First-principles data

O$_2$V (I4$_1$/amd) | GGA-PBE | density of states within about 0.2 eV of the Fermi level: 0.671 states/eV per atom | spin polarisation near the Fermi level: 98.92 % | largest spin moment on one atom: 1.081 μB
GaLi$_2$Rh (F$\bar{4}$3m) | SCAN | density of states within about 0.2 eV of the Fermi level: 0.306 states/eV per atom | mean Fermi velocity: 8.319 10⁵ m/s
Co (Fm$\bar{3}$m) | GGA-PBEsol | density of states within about 0.2 eV of the Fermi level: 1.145 states/eV per atom | mean Fermi velocity: 3.772 10⁵ m/s | spin polarisation near the Fermi level: -73.97 % | shear modulus (Hill average): 111.4 GPa | Young's modulus (Hill average): 287.6 GPa | elastic constant C11: 317.3 GPa; vs lab value: Young's modulus 199.7 GPa (β (fcc), 298 K), C11 225 GPa (298 K); Co (ε, hcp, P63/mmc): shear modulus 77.3 GPa
alpha-P$_2$W, -1% biaxial strain parallel to (001) | GGA-PBE | density of states within about 0.2 eV of the Fermi level: 0.276 states/eV per atom | energy relative to the unstrained cell: 3.387 meV/atom | mean in-plane stress, positive in tension: -3.680 GPa